- tetragonal MgPbC4N4S4 in I-4, on the lattice of MgHgC4N4S4: evGW@r2SCAN calculated smallest direct gap 4.799 eV
- monoclinic H4SnN2F2 in C2/m: HSE06+D3(BJ) volume 9.3 Å³/atom [experiment: volume = 9.46 Å³/atom (293 K, diffraction)]
- trigonal InGaNBi in P3m1: PBEsol (remark: doubtful) mean Fermi velocity 7.338 10⁵ m/s
- rhombohedral In4AlAs5 in R3m: PET-OMAD-S (machine-learned potential) shear modulus (Hill average) 26.04 GPa, Young's modulus (Hill average) 67.46 GPa, elastic constant C11 95.20 GPa, elastic constant C12 36.80 GPa, elastic constant C13 31.75 GPa, elastic constant C33 103.2 GPa
- LiGaSSe in Cm: rVV10 (remark: doubtful) electron effective mass 0.16 m_e
- WTi2C3 in Cm, on the lattice of WMo2C3: r2SCAN+SOC density of states within about 0.2 eV of the Fermi level 0.513 states/eV per atom
- tetragonal SnBiO2I in I4mm: r2SCAN+rVV10 formation energy -1.31 eV/atom
- rhombohedral Cd3HgSb4As4 in R3m, +1.5% biaxial strain in the (0001) plane: r2SCAN (remark: doubtful) energy relative to the unstrained cell 2.545 meV/atom